* stillwellite-type calcium borophosphate: HSE06 theoretical electronic band gap 7.4 eV
* BaCo3Cu2 (space group P6/mmm): LDA average volume per atom 14 Å³ per atom
* CrGa12 (space group Im-3): vdW-DF3-opt2 average volume per atom 17 Å³ per atom
* Cr2Cu5Ni (space group I4/mmm), on the lattice of Cr2Co5Ni: PBEsol electronic density of states near the Fermi level (within about 0.2 eV) 0.689 states/eV per atom, spin polarisation in the vicinity of the Fermi level 7.38 %, maximum local spin moment 2.890 μB
* Ti3Co2Cu2 (space group I4/mmm), pressure: 12 GPa: PBEsol lattice parameter a 2.923 Å, lattice constant c 19.75 Å, crystal density 7.647 g/cm³, ⟨dNN⟩ 2.470 Å, minimum first-shell coordination distance d_min of Co 2.446 Å, d_max from Co to its first coordination shell 2.923 Å
* RbNa2VO4 (space group I-42m), lattice parameters set to KNa2VO4 values: PBEsol CBM effective mass 2.09 m₀
* Ga3Al3N5As (space group Pmm2): r²SCAN electronic density of states near the Fermi level (within about 0.4 eV) 0.078 states/eV per atom
* chromium diboride (space group R-3m), +1.2% biaxial strain parallel to (10-10): PBEsol average volume per atom 8 Å³ per atom [experiment: unstrained CrB2 (P6/mmm): volume 7.82 Å³/atom (diffraction)]
* NbCo2B4 (space group Immm): PET-OMat-S (machine-learned potential) average volume per atom 9 Å³ per atom
* Pb3BeS4 (space group P4/mmm): optB88-vdW CBM effective mass 0.45 m₀
* Ba3IrO6 (space group C2/m), +2.4% biaxial strain in the (010) plane, other dimensions held: HSE06 ⟨dNN⟩ 2.158 Å, minimum first-shell coordination distance d_min of Ir 1.944 Å, d_max from Ir to its first coordination shell 1.948 Å
* Sr4PBiS (space group I4mm), pressure: 1 GPa: PBEsol+D3(BJ) CBM effective mass 0.08 m₀
* Li2SiSe3 (space group Cmc21): r²SCAN strong-absorption onset (α = 10 μm⁻¹) 3.383 eV, reflectivity R(λ = 589 nm) 17.31 %, n at 589 nm 2.425, extinction coefficient κ (λ = 589 nm) 0.000, n at 193 nm 2.377, extinction coefficient κ (λ = 193 nm) 1.615
* AgAlGeSe4 (space group I-4): HSEsol theoretical minimum direct energy gap 2.490 eV
* indium vanadate (space group I41/a), shear strain of +1.5% between the [100] and [001] directions: PBEsol (remark: doubtful) hole conductivity effective mass (directional harmonic mean) 1.857 m₀
* ZrGeO4 (space group I41/a), -0.5% biaxial strain in the (001) plane: HSEsol theoretical electronic band gap 5.7 eV